Simulation summary

1. HgZn3S3Se [P3m1]: DFT (PBEsol) mean atomic volume 21.4 Å³/atom
2. 33R-carborundum [R3m], -1.6% [0001] uniaxial strain: Tersoff (force field) mean atomic volume 10.0 Å³/atom [experimental value: unstrained SiC (P3m1): volume = 10.34 Å³/atom (diffraction)]